TaBGe2 (space group R3m) / PET-OMat-S (machine-learned potential) / formation energy 0.50 eV/atom
BCT-zinc monoxide, at 4.5 GPa / DFT-PBEsol / length of lattice vector a 5.439 Å / c lattice constant 3.247 Å / crystal density 5.628 g cm⁻³ / mean NN distance 1.921 Å / shortest Zn–X distance (X in the first shell) 1.921 Å / maximum distance from Zn to its first-shell neighbors 1.994 Å [experiment: ZnO (phase not stated) at ambient pressure: density = 5606 kg/m³ (hexagonal)]
B2SbN (space group P-4m2) / DFT-PBEsol / crystal density 5.534 g cm⁻³ / mean NN distance 1.862 Å / length of lattice vector a 2.711 Å / c lattice constant 6.425 Å / avg. NN distance at the N site (4 neighbors) 1.579 Å
trigonal Bi5SbSe6 (space group P3m1) / DFT (LDA) (remark: doubtful: it includes the strain energy of another functional's geometry) / formation energy -0.27 eV/atom
cubic Rb2KBiF6 (space group Fm-3m) / DFT-PBEsol / theoretical min. direct gap 4.700 eV
La2AuZn (space group P4/mmm) / BLYP / DOS near EF (about ±0.2 eV) 0.966 states/eV per atom / Fermi-surface average of vF 3.282 10⁵ m/s
tetragonal ZnSn3O4 (space group P4mm) / rev-vdW-DF2 / mean atomic volume 17.7 Å³ per atom
tetragonal MnS (manganous sulfide) (space group I-4m2) / DFT-PBE / length of lattice vector a 3.912 Å / c lattice constant 5.378 Å / crystal density 3.510 g cm⁻³ / mean NN distance 2.374 Å [experiment: MnS (Fm-3m): density = 4 g/cm³ (green form)]
rhombohedral InGa2AlAs4 (space group R3m), uniaxial strain ε = -3% along [0001] / HSEsol / theoretical band gap 0.84 eV
orthorhombic TaW (space group Cmmm) / DFT-r2SCAN / lowest zone-centre optic mode frequency (negative when imaginary) 144.9 cm^-1
P-aurous bromide / vdW-DF-C09 / lowest zone-centre optic mode frequency (negative when imaginary) 17.40 cm^-1
tetragonal NiAg2Cu4 (space group I4mm), -3% (001) biaxial strain / DFT-PBEsol / mean atomic volume 12.6 Å³ per atom
trigonal HfMo3N4 (space group P-3m1) / PET-OMAD-S (machine-learned potential) / modulus of rigidity (Hill average) 181.7 GPa / VRH-averaged elastic modulus E 458.0 GPa / second-order elastic constant C11 482.2 GPa / second-order elastic constant C12 197.8 GPa / second-order elastic constant C13 221.7 GPa / second-order elastic constant C33 657.9 GPa
CrN (space group I4/mmm), at 10 GPa / DFT-PBEsol / length of lattice vector a 2.857 Å / c lattice constant 4.023 Å / crystal density 6.674 g cm⁻³ / mean NN distance 2.012 Å [experiment: CrN (cubic, Fm-3m) at ambient pressure: density = 6.14 g/cm³ (theoretical density)]
PbSb2Te4 (space group I-4m2) / DFT-PBE / formation energy -0.09 eV/atom
defect chalcopyrite mercury gallium sulfide (space group I-4), uniaxial strain ε = -1% along [001] / DFT-PBE (remark: doubtful) / reciprocal of the direction-averaged inverse hole effective mass 0.447 m_0
orthorhombic Ca3Mn2O7 (space group Cmc2_1), uniaxial strain ε = +1.5% along [001] / DFT-r2SCAN / reciprocal of the direction-averaged inverse hole effective mass 3.125 m_0 / maximum local spin moment 2.770 μ_B / energy relative to the unstrained structure 1.322 meV atom⁻¹ / applied uniaxial stress (σ > 0 for tension) 2.765 GPa
rhombohedral ordered Sc0.5Ga0.5N (space group R-3m), +0.5% (10-10) biaxial strain / optB88-vdW / energy relative to the unstrained structure 0.586 meV atom⁻¹ / average in-plane stress (tensile positive) 1.729 GPa
SnSSe (space group P2/m), +1% uniaxial strain along [001] / PBE+D3(BJ) / maximum distance from Se to its first-shell neighbors 2.716 Å / mean ε_trans -0.310 %
tetragonal TaVO5 (space group I4mm) / DFT-PBE (remark: doubtful: the gap is so narrow that the bands may be crossed or inverted) / theoretical band gap 0.12 eV
rhombohedral Eu4ZrZn15 (space group R-3m) / PBE+U / magnetization M 1.48 μ_B/atom
Al3PAs2 (space group P3m1), -2.4% biaxial strain in the (0001) plane / DFT-r2SCAN / energy relative to the unstrained structure 15.28 meV atom⁻¹ / average in-plane stress (tensile positive) -4.713 GPa
Fe3C2 (space group Pnma) / DFT (LDA) / DOS near EF (about ±0.4 eV) 0.891 states/eV per atom / spin polarization around the Fermi energy -21.36 % / maximum local spin moment 1.564 μ_B
trigonal TiMoN (space group P3m1) / PET-OMat-S (machine-learned potential) (remark: without LO-TO splitting) / highest-frequency Γ mode without LO–TO splitting 577 cm^-1
trigonal MnGeN2 (manganese germanium nitride) (space group P3m1), +2% biaxial strain in (0001), no Poisson relaxation / DFT (LDA) (remark: not the ground state) / theoretical band gap 0.00 eV [experiment: unstrained MnGeN2 (Pna21): band gap = 2.5 eV (powder, diffuse reflectance)]
monoclinic H12CrN4Cl2I (space group C2/m) / DFT-PBEsol / maximum local spin moment 2.842 μ_B
trigonal ordered HgS0.5Se0.5 (space group P3m1), -1.5% (0001) biaxial strain / PET-OMat-S (machine-learned potential) / energy relative to the unstrained structure 3.046 meV atom⁻¹ / average in-plane stress (tensile positive) -1.133 GPa
Sn4S3Se5 (space group Cm), -4.5% biaxial strain in the (010) plane / rev-vdW-DF2 (remark: doubtful: the gap is so narrow that the bands may be crossed or inverted) / theoretical min. direct gap 0.202 eV
monoclinic V3CN2 (space group C2/m) / DFT-r2SCAN / theoretical band gap 0.00 eV
antiperovskite Sc3AlC / DFT-PBE / mean atomic volume 18.4 Å³ per atom
TiSn3S2Se6 (space group P3m1), at 1.5 GPa / PBE+D3(BJ) / relative volume change -4.022 %
tetragonal MgAg2SiS4 (space group I-4) / SevenNet-0 (machine-learned potential) (remark: without LO-TO splitting) / highest-frequency Γ mode without LO–TO splitting 437 cm^-1